Calculated properties

crystal & symmetry & case & functional & remark & result & experimental value \\
\hline
Sn3Si6C & No. 44 & pressurized to 1 GPa & GGA-PBEsol & - & density of electronic states g(E) within roughly 0.2 eV on either side of the Fermi level 0.135 states/eV per atom & - \\
Pt3NiCa2 & No. 166 & - & HSE & - & density of electronic states g(E) within roughly 0.2 eV on either side of the Fermi level 0.620 states/eV per atom; Voigt–Reuss–Hill shear modulus 56.82 GPa; VRH Young's modulus 148.8 GPa; single-crystal elastic constant C11 229.8 GPa; single-crystal elastic constant C12 103.0 GPa; single-crystal elastic constant C13 76.96 GPa & - \\
FeCo2AlC & P4/mmm & -1% biaxial strain in the (100) plane & GGA-PBEsol & - & wavenumber of the lowest-lying optical phonon at the Brillouin zone centre (negative if imaginary) 186.9 cm^-1 & - \\
CaCs2I4 & No. 139 & - & r²SCAN & - & V/N 51.8 A^3/atom & - \\
PbMn & No. 198 & - & HSE & - & V/N 23.8 A^3/atom & - \\
GaB4P4Sb & No. 44 & - & PET-MAD-S 1.6 (machine-learned potential) & without LO-TO splitting & ω_max(Γ) 752 cm^-1 & - \\
Be2HgZnSe4 & Cm & - & r²SCAN & - & me* 0.15 m₀ & - \\
15R-ZnS & - & under biaxial strain of +4.5% in the (0001) plane & Stillinger-Weber (force field) & - & E_strained − E_unstrained 25.68 meV per atom; avg. in-plane stress (+ = tension) 5.173 GPa & - \\
InAlY2Br8 & No. 2 & - & optB86b-vdW & - & calculated bandgap energy 1.58 eV & - \\
SnCdPb3S5 & No. 160 & ε_[0001] = +0.5%, uniaxial & PET-OMat-S (machine-learned potential) & - & V/N 25.4 A^3/atom & - \\
MgAs2 & No. 98 & - & PET-OMAD-S (machine-learned potential) & without LO-TO splitting & ω_max(Γ) 292 cm^-1 & - \\
K2SeO4 & No. 139 & - & HISS & - & calculated direct band gap 3.586 eV & - \\
CaSrS6 & No. 81 & - & r²SCAN & - & wavenumber of the lowest-lying optical phonon at the Brillouin zone centre (negative if imaginary) 78.77 cm^-1; average high-frequency dielectric constant 6.040; isotropically averaged refractive index n(λ → ∞) 2.458 & - \\
Ta8Co2SiGe & P422 & - & GGA-PBEsol & - & longitudinal sound speed in the polycrystalline material 5.007 km/s; isotropic aggregate VS 2.656 km/s; θD from elastic constants 353.5 K & - \\
TiZrPb2O6 & No. 8 & - & r²SCAN & - & calculated direct band gap 3.212 eV & - \\
CdAgLaP2 & No. 156 & - & TASK & - & me* 0.47 m₀ & - \\
Al2NP & No. 31 & - & PET-OMAD-S (machine-learned potential) & - & wavenumber of the lowest-lying optical phonon at the Brillouin zone centre (negative if imaginary) 112.2 cm^-1; lattice thermal conductivity (κxx + κyy + κzz)/3 at 300 K 29.70 W m-1 K-1; orientation-averaged phonon thermal conductivity at 300 K for isotopically pure material 29.71 W m-1 K-1 & - \\
SrBaTe2 & No. 160 & - & HSE & - & calculated bandgap energy 2.46 eV & - \\
BiLi2RbBrCl5 & No. 1 & - & r²SCAN & - & V/N 30.8 A^3/atom & - \\
Sb4Se4BrCl3 & No. 156 & ε_[1-100] = -1.2%, uniaxial & r2SCAN+D3(BJ) & - & ⟨ε⊥⟩ 0.401 % & - \\
Cu2SiS3 & No. 36 & - & HSE & - & calculated direct band gap 2.738 eV & Cu2SiS3 (Cc): band gap 2.56 eV (powder) \\
SiO2 & No. 72 & under biaxial strain of -1.2% in the (010) plane & non-SCC DFTB (tight binding) & - & E_strained − E_unstrained 0.947 meV per atom; avg. in-plane stress (+ = tension) -0.972 GPa & - \\
NaAgPbCdCl6 & R3 & - & GGA-PBEsol & - & θD from elastic constants 159.7 K & - \\
Sc2O2S & No. 164 & - & GGA-PBEsol & - & wavenumber of the lowest-lying optical phonon at the Brillouin zone centre (negative if imaginary) 195.1 cm^-1 & - \\
SrRbCO3F & No. 187 & - & GGA-PBEsol & - & V/N 16.3 A^3/atom & volume 16.65 Å³/atom (293 K, diffraction) \\
LaCaAsTe & No. 160 & - & GGA-PBEsol & without LO-TO splitting & ω_max(Γ) 203 cm^-1 & - \\
GaMg2Si & No. 38 & - & TM & doubtful: the cell isn't fully relaxed & V/N 18.7 A^3/atom & - \\
MgAgAs-type PdErSb & - & - & GGA-PBEsol & - & lattice parameter a 6.515 Å; density ρ 9.498 g/cc; average nearest-neighbor distance 2.821 Å; mean bond length at the Sb site for 4-fold coordination 2.821 Å & a = 6.472 Å (single crystal, single-crystal X-ray diffraction) \\
HgPtCl6 & C2/m & +3% uniaxial strain along [001] & HSE06+D3 & - & distance from Hg to its farthest first-shell neighbor 2.990 Å; ⟨ε⊥⟩ -0.873 % & - \\
V2TiSrO8 & No. 164 & - & r²SCAN & - & E_f -2.95 eV/atom & - \\
SnMgF6 & No. 149 & - & GGA-PBEsol & - & calculated bandgap energy 5.04 eV & - \\
Hf2IrNi3 & R-3m & - & SOGGA11 & - & E_f -0.62 eV/atom & - \\